Computed values

We ran PBEsol on ZrS2 (100) in P2_1/m (19.2 Å thick layer) and found that its computed energy gap is 0.87 eV. Experiment gives bulk ZrS2 (1T octahedral layered, P-3m1) a band gap of 1.68 eV.
We ran HSE06 on Ir3RhAl4 (100) in I4/mmm (6.3 Å thick layer) and found that its computed energy gap is 0.00 eV.
When BaCd2 (110) in Imma (8.8 Å thick layer) is calculated with HSE12, the computed energy gap is 0.00 eV.
We ran r²SCAN on V2W (10-10) in P6_3/mmc (8.5 Å thick layer) and found that its computed energy gap is 0.00 eV.
We ran r²SCAN on Rb2H2Te (010) in C2/c (5.9 Å thick layer) and found that its computed energy gap is 2.63 eV.
When L12 VRh3 (111) (8.7 Å thick layer) is calculated with LDA, the computed energy gap is 0.00 eV.
We ran r2SCAN+rVV10 on Pb2PdCl6 (001) in P2_1/c (8.1 Å thick layer) and found that its computed energy gap is 1.94 eV.
When Hf2NiAg3 in P4mm is calculated with r²SCAN, the computed energy gap is 0.00 eV.
We ran HSE06 on the (0001) surface of Cu2Sn3 in R-3c (7.9 Å film) and found that its computed energy gap is 0.00 eV.
When a (001)-oriented film of PtPd8Sn2 (approximately 12 Å thick, indexed in the ordered unit cell, with Au on the outermost Pd sites) is calculated with HSE12s, the computed energy gap is 0.00 eV.
When a (001)-oriented film of Ni5GeAs2 (approximately 11 Å thick, indexed in the ordered unit cell, with Bi on the outermost As sites) is calculated with LDA, the computed energy gap is 0.00 eV.
We ran HSE06 on the (100) surface of Nb3N in Pnma (5.5 Å film) and found that its computed energy gap is 0.00 eV.
When Ag2In3 (100) in C2/m (13.5 Å thick layer) is calculated with HSE06, the computed energy gap is 0.00 eV.
When SrHOBr (11-20) in P6_3mc (10.4 Å thick layer) is calculated with PBEsol, the computed energy gap is 4.24 eV.
We ran HSEsol on NbVNi6 in P-6m2 and found that its computed energy gap is 0.00 eV.
We ran HSE06 on ScTi2PtN (100) in I4/mcm (8.5 Å thick layer) and found that its computed energy gap is 0.00 eV.
When the (11-20) surface of CsLiTlBi in R3m (7.3 Å film) is calculated with PBEsol, the computed energy gap is 0.41 eV.
We ran PBEsol+DMFT on Ti6Ga2As (10-10) in P-62m (18.1 Å thick layer) and found that its computed energy gap is 0.00 eV.
We ran HSE06 on the (001) surface of Mg5Rh6Cu in Immm (6.5 Å film) and found that its computed energy gap is 0.00 eV.
We ran HSE06+D3(BJ) on a sheet of Ta2Te3 in C2/m (2 layers) and found that its computed energy gap is 0.00 eV.
We ran HISS on the (010) surface of GeSi3C3Sn in Amm2 (10.3 Å film) and found that its computed energy gap is 0.00 eV.
When Ru3Co2Al5 in P2/m is calculated with HSE06, the computed energy gap is 0.00 eV.
When Zn5CdS2SeTe3 in Cm is calculated with revPBE0, the computed energy gap is 2.54 eV.
When Ga4AlAsP4 in Imm2 is calculated with PBEsol, the computed energy gap is 1.34 eV.